Simulation summary

La2MgO4 (space group Cmce) by HSE06 => computed VBM–CBM gap 4.8 eV
Mg6SiO8 (space group Fm-3m) by HSE06 => computed VBM–CBM gap 6.8 eV
cubic BaSnO3 (space group Pm-3m) by GW (G0W0 from HSE06) => computed VBM–CBM gap 3.4 eV; vs experiment: band gap 3.15 eV (powder, diffuse reflectance)
Na3BiO3 (space group I-43m, No. 217) by HSE06 => computed VBM–CBM gap 4.1 eV